monoclinic Rb<sub>12</sub>IClBr<sub>10</sub> (space group C2/m, monoclinic) was studied in CHGNet 0.3.0+D3(BJ) (machine-learned potential), where its V/N equals 35.6 A^3/atom. rhombohedral PbSnO<sub>2</sub> (space group R3m, rhombohedral) (ε<sub>biax</sub> = +1.5% in the (0001) plane) was studied in DFT-LDA, where its V/N equals 17.7 A^3/atom. tetragonal LaYSc<sub>2</sub>O<sub>6</sub> (space group I-42m, tetragonal) (ε<sub>biax</sub> = +1.5% in the (110) plane) was studied in DFT-LDA, where its V/N equals 12.4 A^3/atom. Within GGA-PBEsol, L12 Pd<sub>3</sub>Fe is found to have a V/N of 14.1 A^3/atom. Sn3Si7 (space group R3m) (-0.8% biaxial strain in the (0001) plane) was studied in PET-OMat-S (machine-learned potential), where its V/N equals 24.4 A^3/atom. NbWTi2O8 (space group P2/m) (+1% biaxial strain in the (010) plane) was studied in PET-OMAD-S (machine-learned potential), where its V/N equals 11.0 A^3/atom. monoclinic TaWN<sub>2</sub> (space group Cm, monoclinic) (ε<sub>biax</sub> = +0.8% in the (001) plane) was studied in GGA-PBEsol, where its V/N equals 12.1 A^3/atom. Within r2SCAN meta-GGA, rock-salt GaP is found to have a V/N of 16.9 A^3/atom. Experimentally, GaP (F-43m) has a volume of 20.24 Å³/atom (diffraction). tetragonal SrCaCu<sub>2</sub>Se<sub>4</sub> (space group P4/mmm, tetragonal) was studied in SevenNet-l3i5 (machine-learned potential), where its V/N equals 23.2 A^3/atom. tetragonal NiCu<sub>2</sub>Zn (space group P4/mmm, tetragonal) (under 3 GPa) was studied in GGA-PBEsol, where its V/N equals 11.2 A^3/atom. Experiment gives NiCu2Zn (P4/mmm) at ambient pressure a volume of 12.01 Å³/atom (diffraction). Within GGA-PBEsol, rhombohedral ScYAl<sub>2</sub>O<sub>6</sub> (space group R32, rhombohedral) (under 4.5 GPa) is found to have a V/N of 9.5 A^3/atom. cubic perovskite SrTiO<sub>3</sub> was studied in r2SCAN meta-GGA, where its V/N equals 12.0 A^3/atom. In the lab, it shows a volume of 11.91 Å³/atom (diffraction). Within GFN1-xTB (tight binding), SiC4 (space group R3m) (+1% biaxial strain in the (0001) plane) is found to have a V/N of 7.7 A^3/atom. Within GGA-PBE, orthorhombic WMoN<sub>2</sub> (space group Pmm2, orthorhombic) (ε_[001] = -1.5%, uniaxial) is found to have a V/N of 10.2 A^3/atom. orthorhombic GeSc<sub>2</sub>SeTe<sub>3</sub> (space group Imm2, orthorhombic) was studied in GGA-PBEsol, where its V/N equals 26.6 A^3/atom. Within DFT-LDA, CsCl-type RhAl is found to have a V/N of 12.8 A^3/atom. rhombohedral Mg<sub>5</sub>S<sub>3</sub>SeTe (space group R3m, rhombohedral) was studied in PET-OMat-S (machine-learned potential), where its V/N equals 25.9 A^3/atom. Within GGA-PBE, Ga3Al3As5Sb (space group Cm) is found to have a V/N of 24.8 A^3/atom. Within GFN1-xTB (tight binding), TiO<sub>2</sub>-II (ε_[001] = -0.5%, uniaxial) is found to have a V/N of 9.1 A^3/atom. When unstrained TiO2 (P42/mnm) is measured, the volume is 10.39 Å³/atom (300 K, diffraction). YCuOS (space group Pmm2) (at 15 GPa) was studied in GGA-PBE, where its V/N equals 15.3 A^3/atom. BiSb (space group F-43m) was studied in GGA-PBE, where its V/N equals 45.6 A^3/atom. Within DFT-LDA, rhombohedral Ga<sub>4</sub>AlP<sub>2</sub>As<sub>3</sub> (space group R3m, rhombohedral) (ε<sub>biax</sub> = -0.5% in the (0001) plane) is found to have a V/N of 21.0 A^3/atom. trigonal Ge<sub>3</sub>Si (space group P3m1, trigonal) was studied in r2SCAN meta-GGA, where its V/N equals 22.0 A^3/atom. cubic Li<sub>2</sub>Zn<sub>3</sub>Te<sub>4</sub> (space group P-43m, cubic) (ε<sub>biax</sub> = -1.6% in the (111) plane) was studied in PET-MAD-S 1.6 (machine-learned potential), where its V/N equals 26.0 A^3/atom. Within MACE-MPA-0 (machine-learned potential), monoclinic Li<sub>3</sub>Mn<sub>3</sub>SbO<sub>8</sub> (space group C2/m, monoclinic) is found to have a V/N of 11.2 A^3/atom. beta-Y<sub>2</sub>Si<sub>2</sub>O<sub>7</sub> (ε<sub>biax</sub> = -2% in the (100) plane) was studied in GGA-PBEsol, where its V/N equals 12.7 A^3/atom. In the lab, unstrained Y2Si2O7 (C2/m) shows a volume of 12.91 Å³/atom (100 K, diffraction). Within rSCAN, HfNiSi (space group F-43m) (-2.25% biaxial strain in the (001) plane) is found to have a V/N of 15.3 A^3/atom. Within PET-OMat-S (machine-learned potential), trigonal Cu<sub>2</sub>CdSnO<sub>4</sub> (space group P-3m1, trigonal) (ε<sub>biax</sub> = -0.75% in the (0001) plane) is found to have a V/N of 15.0 A^3/atom. orthorhombic TiTaNb<sub>2</sub>Rh<sub>4</sub> (space group Amm2, orthorhombic) was studied in PET-OMat-S (machine-learned potential), where its V/N equals 15.8 A^3/atom. wurtzite AlN was studied in PET-OMat-S (machine-learned potential), where its V/N equals 10.6 A^3/atom. As measured, it has a volume of 10.43 Å³/atom (diffraction). Within PET-OMAD-S (machine-learned potential), gamma-TiH (space group P42/mmc) (-1.5% biaxial strain in the (001) plane) is found to have a V/N of 9.7 A^3/atom. rhombohedral InGaAsBi (space group R3m, rhombohedral) was studied in PET-OMAD-S (machine-learned potential), where its V/N equals 29.8 A^3/atom.